1. ScZn<sub>10</sub>Al<sub>2</sub> (Immm, #71): r²SCAN+rVV10 net spin moment 0.00 Bohr magnetons per atom
2. tuite (TCP): r²SCAN mass per unit volume 3.48 g/cc, energy relative to competing phases 15 meV atom⁻¹, cohesive energy (E<sub>coh</sub>) 5.87 eV per atom; vs observed: density 3.452 g/cm³ (γ (tuite structure), synthetic, X-ray density, powder X-ray diffraction); Ca3(PO4)2 (phase not stated): cohesive energy 7278 kJ/mol (298 K, standard enthalpy of atomisation)
3. AgIr2S4 (Fd-3m): r²SCAN enthalpy of formation -0.43 eV per atom
4. CsCu<sub>2</sub>P (P4/nmm, #129): r²SCAN+rVV10 mass per unit volume 4.87 g/cc, energy relative to competing phases 35 meV atom⁻¹, cohesive energy (E<sub>coh</sub>) 3.42 eV per atom
5. VS<sub>3</sub> (Ama2, #40): r²SCAN enthalpy of formation -0.69 eV per atom
6. KAcNb2O6 (P4/mmm): r²SCAN volume 13.4 A^3/atom
7. TlDyP<sub>2</sub>Se<sub>6</sub> (P2<sub>1</sub>, #4): r²SCAN+rVV10 volume 25.8 A^3/atom
8. KTeSe (I-42d, #122), temperature: 300: r²SCAN+rVV10 r2SCAN Boltzmann-transport lattice thermal conductivity κ<sub>l</sub> along the best-conducting direction at 300 K 0.37 W/mK, average lattice thermal conductivity κ<sub>L</sub> at 300 K without isotope scattering (Boltzmann transport equation, r2SCAN) 0.34 W/mK, 4-phonon to total scattering rate ratio for heat-carrying modes (phonon BTE, r2SCAN, 300 K) 18 %, phonon MFP at 50% of cumulative κ<sub>L</sub> at 300 K from the Boltzmann transport equation with r2SCAN 10.1 nm
9. BaAlGe (P-6m2, #187): r²SCAN flat-surface solar absorptance 60 %, −Re(ε)/Im(ε) at a wavelength of 633 nm 0.00, power reflection coefficient at 633 nm 40 %, daylight transmittance at a film thickness of 10 nm 32 %, difference in %R between polarizations (λ = 633 nm) 16 points
10. NaSn<sub>4</sub>(PO<sub>4</sub>)<sub>3</sub> (R3c, #161): r²SCAN+rVV10 (remark: without LO-TO splitting) maximum zone-center phonon frequency (no LO-TO splitting) 1074 cm-1
11. half-Heusler HfCoSb: r²SCAN mass per unit volume 10.89 g/cc, energy relative to competing phases -258 meV atom⁻¹, cohesive energy (E<sub>coh</sub>) 5.24 eV per atom
12. ThUBe26 (F432): r²SCAN volume 9.7 A^3/atom
13. AlTeI (Pnnm, #58): r²SCAN+rVV10 theoretical band gap E<sub>g</sub> 2.58 eV
14. antimony thiophosphate (P-1, #2): r²SCAN+D4 (remark: without LO-TO splitting) maximum zone-center phonon frequency (no LO-TO splitting) 589 cm-1
15. La5LuF18 (P1): r²SCAN volume 13.3 A^3/atom
16. Li4WO5 (I4): r²SCAN volume 8.8 A^3/atom
17. BaOs<sub>2</sub>P<sub>2</sub> (I4/mmm, #139): PBEsol with the coupling to phonons electronic heat capacity coefficient γ<sub>el</sub> 5.76 mJ/(mol K²)
18. tetragonal thallium indium diselenide: r²SCAN+rVV10, averaged at 300 K average hole effective mass 0.48 m₀
19. CuGaAl (F-43m): PBEsol with the coupling to phonons electronic heat capacity coefficient γ<sub>el</sub> 2.54 mJ/(mol K²)
20. LaOs4As12 (Im-3): PBEsol, Reuss's bound at 300 K Reuss lower bound on the bulk modulus at T = 300 K from GGA-PBEsol 140.7 GPa
21. Y<sub>5</sub>In<sub>3</sub> (P6<sub>3</sub>/mcm, #193): r²SCAN charge-current spin polarization P<sub>j</sub> (majority spin positive) 0.0 %, minimum directional plasma frequency 1.61 eV, maximum plasma frequency over all directions 1.65 eV, bulk resistivity times mean free path, ρ<sub>0λ</sub> 33.1 10⁻¹⁶ Ω m², (ρλ)_min (best transport axis) 30.6 10⁻¹⁶ Ω m², resistivity times electron mean free path along the axis where the product is largest 34.5 10⁻¹⁶ Ω m²
22. Nb<sub>3</sub>N<sub>5</sub> (Cmcm, #63): r²SCAN volume 12.8 A^3/atom
23. P4O10 (R3c): r²SCAN volume 17.2 A^3/atom; vs observed: volume 14.59 Å³/atom (diffraction)
24. PbHg<sub>2</sub>Br<sub>3</sub>Cl<sub>3</sub> (R3, #146): r²SCAN+rVV10 volume 29.3 A^3/atom